First-principles data

- rock-salt KBr (Fm-3m): DFT-PBE (remark: without LO-TO splitting) highest phonon wavenumber at q = 0 (without LO–TO splitting) 103 cm-1 [lab value: KBr (Fm-3m): highest zone-centre phonon = 115 cm⁻¹ (film, far-infrared transmission)]
- SnGeSi2O8 (Pmmm): DFT-PBE conduction-band effective mass 0.28 m0
- In3GaBi4 (Pmm2): DFT-PBEsol density of electronic states g(E) within roughly 0.2 eV on either side of the Fermi level 0.275 states/eV per atom
- zinc blende GaSb: DFT (LDA) hardness (Vickers, empirical estimate) 5.222 GPa, speed of sound (longitudinal, polycrystalline) 4.224 km s⁻¹, polycrystalline shear wave velocity 2.458 km s⁻¹, ΘD (elastic) 268.1 K [lab value: microindentation hardness = 4.48 GPa, longitudinal speed of sound = 4.26 km/s (298 K), transverse speed of sound = 2.52 km/s, Debye temperature = 269 K]
- WN (P63mc), -1.2% biaxial strain in the (0001) plane: DFT-PBE (remark: without LO-TO splitting) highest phonon wavenumber at q = 0 (without LO–TO splitting) 719 cm-1
- Ga4Al4P3As5 (Pm), uniaxial strain ε = +0.8% along [010]: DFT-PBEsol first-shell P bond distance (max.) 2.396 Å, mean strain normal to the load axis -0.189 %
- KLiO (I4/mmm): HSEsol calculated Eg (direct) 2.812 eV
- TaW2N3 (P-6m2), uniaxial strain ε = +2% along [0001]: DFT-r2SCAN calculated band gap 0.00 eV
- HfTi3Si4 (Pmmm), uniaxial strain ε = +2% along [010]: DFT-PBEsol volume per atom 15.0 Å^3/atom
- beta-quartz SiO2, uniaxial [0001] strain of +1%, laterally clamped: DFT-r2SCAN (remark: doubtful) directional harmonic mean hole mass ⟨1/mh*⟩⁻¹ 2.660 m0
- Mn4Zr2Si5 (Ibam): DFT-PBE volume per atom 13.8 Å^3/atom
- Hf2SiGe (Pmma): DFT-PBE density 9.253 g cm⁻³, mean nearest-neighbour distance 2.741 Å, a-axis lattice constant 6.652 Å, lattice parameter b 3.779 Å, unit cell dimension c 6.534 Å, average Hf-site bond length (10 nearest neighbors) 3.065 Å